Simulation summary

When HgCd$_5$S$_5$Se [P3m1, #156] is calculated with PBEsol, the calculated band gap E$_g$ is 0.20 eV. When Al$_3$BNP$_3$ [Cm, #8] (at 4 GPa) is calculated with DD-r2SCANH, the calculated band gap E$_g$ is 1.03 eV. When tantalum tungsten nitride (Ta$_2$WN$_3$) [Cm, #8] is calculated with HSE06, the calculated band gap E$_g$ is 0.00 eV. When BaCaSr$_2$Au$_8$ intermetallic [C2/m, #12] is calculated with HISS, the calculated band gap E$_g$ is 0.00 eV. We ran HSE06 on NiZnGaAl intermetallic [F$\bar{4}$3m, #216] and found that its calculated band gap E$_g$ is 0.00 eV. We ran HSE06 on Au$_2$SbSn [Pm, #6] and found that its calculated band gap E$_g$ is 0.00 eV. When N [C2/c, #15] (-1% uniaxial strain along [001]) is calculated with HSE06+D3(BJ), the calculated band gap E$_g$ is 9.54 eV. In experiments on N2 (Pa-3), the optical gap is 8.5 eV (film, 6 K, VUV absorption). We ran r²SCAN on zirconium molybdenum carbide (Zr$_3$Mo$_3$C$_4$) [C2, #5] and found that its calculated band gap E$_g$ is 0.00 eV. When MgHg3ZnTe5 [R3m] (at 1.5 GPa) is calculated with HSE06, the calculated band gap E$_g$ is 0.67 eV. We ran HSE06 on NaBHfO$_4$ [I$\bar{4}$, #82] and found that its calculated band gap E$_g$ is 5.82 eV. When magnesium hafnium nitride (MgHfN$_2$) [I4$_1$/amd, #141] is calculated with AM05, the calculated band gap E$_g$ is 0.64 eV. We ran HSE12 on CsSrIrH6 [F-43m] and found that its calculated band gap E$_g$ is 4.63 eV. When BaSrCl4 [P4/nmm] (2 + 2 superlattice) is calculated with LDA+SOC, the calculated band gap E$_g$ is 4.86 eV. When antifluorite SnCa$_2$ (+1% uniaxial strain along [001]) is calculated with HSE06, the calculated band gap E$_g$ is 1.03 eV. When unstrained SnCa2 (PbCl2 type, Pnma) is measured, the band gap is 0.9 eV. When Li$_2$AgAsS$_4$ [I$\bar{4}$2m, #121] is calculated with HISS+SOC, the calculated band gap E$_g$ is 3.04 eV. When Sc$_2$GeSb$_2$Te$_7$ [P$\bar{3}$m1, #164] (-1% biaxial strain in the (0001) plane) is calculated with r²SCAN, the calculated band gap E$_g$ is 0.21 eV. When SnGeSi$_4$ [I$\bar{4}$m2, #119] is calculated with MS2, the calculated band gap E$_g$ is 0.69 eV. We ran HISS on Sb4S3SeTe2 [R3m] and found that its calculated band gap E$_g$ is 0.35 eV. When Ge$_2$Sn$_3$ [R3m, #160] (+3% biaxial strain in the (0001) plane) is calculated with HSE06, the calculated band gap E$_g$ is 0.00 eV. When titanium tungsten aluminum carbide (TiWAlC) [P$\bar{3}$m1, #164] is calculated with HSE06, the calculated band gap E$_g$ is 0.00 eV. We ran PBEsol on lead bismuth titanium oxide (PbBi$_2$TiO$_6$) [R3, #146] (on the lattice of PbBi2ZrO6) and found that its calculated band gap E$_g$ is 2.07 eV. When magnesium cadmium selenide (MgCd$_3$Se$_4$) [R3m, #160] is calculated with DD-RSH-CAM, the calculated band gap E$_g$ is 2.45 eV. When Ir$_3$Ga intermetallic [Cmmm, #65] is calculated with HSE12, the calculated band gap E$_g$ is 0.00 eV. We ran HSE06 on TaNb3AsP3 [Pmm2] and found that its calculated band gap E$_g$ is 0.00 eV.